beryllium telluride [F-43m] | r2SCAN0 | elastic tensor component C33: 106 GPa | elastic tensor component C44: 55.1 GPa | elastic tensor component C66: 55.1 GPa
CsCl-type AgLa | AM05 | elastic tensor component C33: 65.3 GPa | elastic tensor component C44: 23.6 GPa | elastic tensor component C66: 23.6 GPa [measured: C44 20.9 GPa (270 K, elastic constant measurement)]
CeSn3 [Pm-3m] | AM05 | elastic tensor component C33: 107 GPa | elastic tensor component C44: 47.8 GPa | elastic tensor component C66: 47.8 GPa
antifluorite dimagnesium plumbide | r2SCANh | elastic tensor component C33: 83.6 GPa | elastic tensor component C44: 38.3 GPa | elastic tensor component C66: 38.3 GPa [measured: C44 30.9 GPa]
alpha-manganomanganic oxide | r2SCAN+U | elastic tensor component C33: 169 GPa | elastic tensor component C44: 53.8 GPa | elastic tensor component C66: 25.3 GPa
LB4 [I4_1cd] | vdW-DF3-opt2 | elastic tensor component C33: 45.1 GPa | elastic tensor component C44: 54.3 GPa | elastic tensor component C66: 54.2 GPa [measured: C33 54.8 GPa, C44 57.3 GPa (tetragonal), C66 48.2 GPa (single crystal, 298 K, plate resonance)]
H4Mg10O18Si3 [Pnn2] | optB86b-vdW | elastic tensor component C33: 272 GPa | elastic tensor component C44: 87.1 GPa | elastic tensor component C66: 86.5 GPa
α-beryllium dihydride | r2SCANh | elastic tensor component C33: 95.5 GPa | elastic tensor component C44: 33.6 GPa | elastic tensor component C66: 25.2 GPa
samarium monoaluminate perovskite | B3LYP | elastic tensor component C33: 383 GPa | elastic tensor component C44: 144 GPa | elastic tensor component C66: 154 GPa
huntite-type gadolinium ferroborate | vdW-DF-cx | elastic tensor component C33: 195 GPa | elastic tensor component C44: 40.6 GPa | elastic tensor component C66: 58.6 GPa
Y-124 [Cmmm] | r2SCANh | elastic tensor component C33: 208 GPa | elastic tensor component C44: 12.7 GPa | elastic tensor component C66: 61.1 GPa
antifluorite dimagnesium germanide [Fm-3m] | r2SCAN0 | elastic tensor component C33: 130 GPa | elastic tensor component C44: 51.0 GPa | elastic tensor component C66: 51.0 GPa [measured: C44 46.5 GPa (sound velocities)]
chalcopyrite zinc germanium diarsenide | r2SCAN+D3 | elastic tensor component C33: 113 GPa | elastic tensor component C44: 58.5 GPa | elastic tensor component C66: 57.4 GPa
sphalerite-type cadmium(II) selenide | DFT (PBEsol) | elastic tensor component C33: 63.8 GPa | elastic tensor component C44: 22.5 GPa | elastic tensor component C66: 22.5 GPa
B2 ruthenium monoaluminide [Pm-3m] | BEEF-vdW | elastic tensor component C33: 311 GPa | elastic tensor component C44: 122 GPa | elastic tensor component C66: 122 GPa
skutterudite CeOs4P12 | revTPSS | elastic tensor component C33: 360 GPa | elastic tensor component C44: 119 GPa | elastic tensor component C66: 119 GPa
YAG (yttrium aluminium garnet) | RPBE | elastic tensor component C33: 280 GPa | elastic tensor component C44: 101 GPa | elastic tensor component C66: 101 GPa [measured: C44 115 GPa (cubic)]
rhodium triarsenide [Im-3] | BLYP | elastic tensor component C33: 188 GPa | elastic tensor component C44: 63.2 GPa | elastic tensor component C66: 63.2 GPa
CsCl-type MgY | r2SCAN meta-GGA | elastic tensor component C33: 59.1 GPa | elastic tensor component C44: 44.0 GPa | elastic tensor component C66: 44.0 GPa [measured: C44 39 GPa]
orthorhombic CsPbBr3 [Pnma] | r2SCANh | elastic tensor component C33: 20.4 GPa | elastic tensor component C44: 5.9 GPa | elastic tensor component C66: 7.0 GPa
Bi2Ge3O9 [P6_3/m] | vdW-DF-cx | elastic tensor component C33: 80.0 GPa | elastic tensor component C44: 25.5 GPa | elastic tensor component C66: 43.4 GPa
lead(II) chromate [P2_1/c] | MS2 | elastic tensor component C33: 66.6 GPa | elastic tensor component C44: 25.7 GPa | elastic tensor component C66: 17.5 GPa
α-gallium(III) arsenate | r2SCANh | elastic tensor component C33: 99.4 GPa | elastic tensor component C44: 29.4 GPa | elastic tensor component C66: 16.8 GPa [measured: C33 103.5 GPa (single crystal, Brillouin spectroscopy), C44 30.7 GPa (single crystal, Brillouin spectroscopy), C66 19.2 GPa (experiment quoted from Cambon et al.)]
fluorapatite (pentacalcium fluoride triphosphate) | revPBE | elastic tensor component C33: 146 GPa | elastic tensor component C44: 33.2 GPa | elastic tensor component C66: 41.0 GPa [measured: C33 178 GPa (apatite), C44 42.75 GPa (ultrasonic), C66 49.5 GPa (fluorapatite, sonic velocity)]
fcc calcium metal [Fm-3m] | RPBE | elastic tensor component C33: 21.0 GPa | elastic tensor component C44: 13.9 GPa | elastic tensor component C66: 13.9 GPa [measured: C44 14 GPa (single crystal)]
NiSO4·H2O [C2/c] | r2SCAN0 | elastic tensor component C33: 101 GPa | elastic tensor component C44: 36.6 GPa | elastic tensor component C66: 29.8 GPa
caesium thiocyanate [Pnma] | r2SCAN+D4 | elastic tensor component C33: 29.5 GPa | elastic tensor component C44: 2.8 GPa | elastic tensor component C66: 3.6 GPa
BFeO4Pb [Pnma] | PBE+D3 (remark: D3 may have made this false) | elastic tensor component C33: 137 GPa | elastic tensor component C44: 63.5 GPa | elastic tensor component C66: 30.9 GPa
Cr2GeC MAX phase [P63/mmc] | PBE+D3 | elastic tensor component C33: 366 GPa | elastic tensor component C44: 108 GPa | elastic tensor component C66: 85.7 GPa
aluminium nitride | optB88-vdW | elastic tensor component C33: 368 GPa | elastic tensor component C44: 115 GPa | elastic tensor component C66: 128 GPa [measured: C33 395 GPa (wurtzite), C44 125 GPa (wurtzite, 298 K), C66 135 GPa (wurtzite, 300 K, from (C11-C12)/2)]
zinc-blende boron monophosphide | PBE+D3 | elastic tensor component C33: 351 GPa | elastic tensor component C44: 194 GPa | elastic tensor component C66: 194 GPa [measured: C44 160 GPa (zincblende, 298 K, Brillouin scattering)]
europium iron garnet (EuIG) | PBE0 | elastic tensor component C33: 268 GPa | elastic tensor component C44: 75.5 GPa | elastic tensor component C66: 75.5 GPa [measured: C44 76.2 GPa (garnet, single crystal, 300 K)]